Task: estimate the DFT-r2SCAN result for BaCaNb2O6 (space group P4/mmm) (+1.5% uniaxial strain along [100]).
Answer: mean atomic volume 13 Å3/atom

Q: What does DFT-PBEsol give for ScInO3 (space group R32) (+0.8% uniaxial strain along [11-20])?
A: The average strain perpendicular to the loading direction is -0.281 %.

Task: estimate the DFT-r2SCAN result for V<sub>4</sub>CN<sub>3</sub> (space group Pm-3m) (uniaxial [001] strain of -1.2%).
Answer: mean atomic volume 9 Å3/atom

Task: estimate the HSE06@PBE result for zinc telluride.
Answer: theoretical E<sub>g</sub> 2.2 eV
Experiment gives it a band gap of 2.26 eV (cubic, 300 K).

Q: What does GW (G0W0 from PBE) give for W<sub>2</sub>SSe<sub>3</sub> (space group P3m1)?
A: The theoretical E<sub>g</sub> is 1.1 eV.

Task: estimate the PBE+U result for CoO (space group I-4m2).
Answer: mean atomic volume 12 Å3/atom
Experiment gives CoO (Fm-3m) a volume of 9.71 Å³/atom (diffraction).

Q: What does GFN1-xTB (tight binding) give for β-Si3N4 (space group P63/m) (+0.75% biaxial strain in the (11-20) plane)?
A: The direction-averaged hole mass m<sub>h</sub> (harmonic mean) is 1.696 mₑ, the strain energy is 1.367 meV atom⁻¹ and the mean biaxial stress (tension positive) is 2.558 GPa.

Q: What does DFT-r2SCAN give for TiTaWSi<sub>6</sub> (titanium tantalum tungsten silicide) (space group P2) (uniaxial [001] strain of +1.5%)?
A: The density of states within about 0.2 eV of the Fermi energy is 0.318 states/eV per atom, the strain energy is 3.385 meV atom⁻¹ and the σ (uniaxial, tension positive) is 5.233 GPa.

Q: What does DFT-PBEsol give for CoNiSi<sub>4</sub> (cobalt nickel silicide) (space group R-3m) (biaxially strained by +3% in the (0001) plane, cell otherwise fixed)?
A: The density of states within about 0.2 eV of the Fermi energy is 0.215 states/eV per atom and the strain energy is 27.89 meV atom⁻¹.

Q: What does DFT-PBEsol give for HoAs (space group Fm-3m) (remark: not the ground state)?
A: The mean atomic volume is 23 Å3/atom.
In experiments on it, the volume is 24.00 Å³/atom (diffraction).

Q: What does PET-MAD-S 1.6 (machine-learned potential) give for cubic strontium titanium trioxide (space group Pm-3m) (-0.75% equibiaxial strain in (001))?
A: The strain energy is 1.613 meV atom⁻¹ and the mean biaxial stress (tension positive) is -2.911 GPa.

Q: What does DFT-PBEsol give for TaCrMo<sub>2</sub>P<sub>4</sub> (tantalum chromium molybdenum phosphide) (space group Pmm2)?
A: The density of states within about 0.2 eV of the Fermi energy is 0.477 states/eV per atom.

Task: estimate the DFT-PBE result for WC-type molybdenum mononitride (remark: without LO-TO splitting).
Answer: maximum zone-center phonon frequency (no LO-TO splitting) 481 cm⁻¹

Task: estimate the DFT-PBE result for body-centered cubic elemental sodium.
Answer: bulk modulus 8 GPa
Measurements on it find a bulk modulus of 6.6 GPa (bcc, single crystal, 300 K, adiabatic).

Q: What does DFT-PBE give for Zr<sub>2</sub>N<sub>2</sub>O (space group P1) (uniaxial [001] strain of -3%)?
A: The lattice parameter along the a axis is 5.519 angstrom, the cell parameter along the b axis is 5.564 angstrom, the cell length c is 9.953 angstrom, the density ρ is 5.875 g cm⁻³, the avg. NN distance r<sub>NN</sub> is 2.090 angstrom and the min. Zr–1NN distance is 2.050 angstrom.

Q: What does DFT-r2SCAN give for a two-dimensional (2D) nanosheet of SbGaSe<sub>2</sub>Te (+0.5% in-plane biaxial strain) (remark: doubtful)?
A: The ionization potential is 4.5 eV.

Task: estimate the PET-OMat-S (machine-learned potential) result for TaCo<sub>2</sub> intermetallic (space group Fd-3m) (+0.5% equibiaxial strain in (111)).
Answer: mean atomic volume 13 Å3/atom
In the lab, unstrained TaCo2 (Fd-3m) shows a volume of 12.59 Å³/atom (diffraction).

Task: estimate the DFT (LDA) result for AlGa<sub>3</sub>As<sub>2</sub>Sb<sub>2</sub> (space group P1) (P1 ordering, 46% unlike pairs) (remark: doubtful: it includes the strain energy of another functional's geometry).
Answer: energy relative to the ordered Cm structure -9.575 meV atom⁻¹

Task: estimate the DFT-PBE result for Hf<sub>2</sub>SnSiO<sub>8</sub> (space group I-4m2) (biaxially strained by +3% in the (001) plane, cell otherwise fixed) (remark: without LO-TO splitting).
Answer: maximum zone-center phonon frequency (no LO-TO splitting) 864 cm⁻¹

Task: estimate the PET-MAD-S 1.6 (machine-learned potential) result for TiCoSi (titanium cobalt silicide) (space group Pnma) (+3% axial strain along [010] at fixed cross-section).
Answer: strain energy 8.462 meV atom⁻¹ and σ (uniaxial, tension positive) 7.006 GPa

Task: estimate the DFT-PBEsol result for Co<sub>4</sub>HfZrSi<sub>4</sub> (cobalt hafnium zirconium silicide) (space group C2/m) (uniaxial [100] strain of +1%).
Answer: density of states within about 0.2 eV of the Fermi energy 0.514 states/eV per atom, strain energy 1.099 meV atom⁻¹ and σ (uniaxial, tension positive) 2.839 GPa

Task: estimate the SevenNet-l3i5 (machine-learned potential) result for Hf<sub>4</sub>CN<sub>3</sub> (space group Pm-3m).
Answer: mean atomic volume 12 Å3/atom

Q: What does PBE+U give for BST 50/50 (space group Fm-3m) (+2.4% equibiaxial strain in (110))?
A: The strain energy is 14.54 meV atom⁻¹ and the mean biaxial stress (tension positive) is 7.393 GPa.

Q: What does DFT-PBEsol give for baria (space group Fm-3m) (lattice fixed to that of SrO) (remark: without LO-TO splitting)?
A: The maximum zone-center phonon frequency (no LO-TO splitting) is 186 cm⁻¹.
When unstrained BaO (cubic, Fm-3m) is measured, the zone-centre TO phonon is 132 cm⁻¹.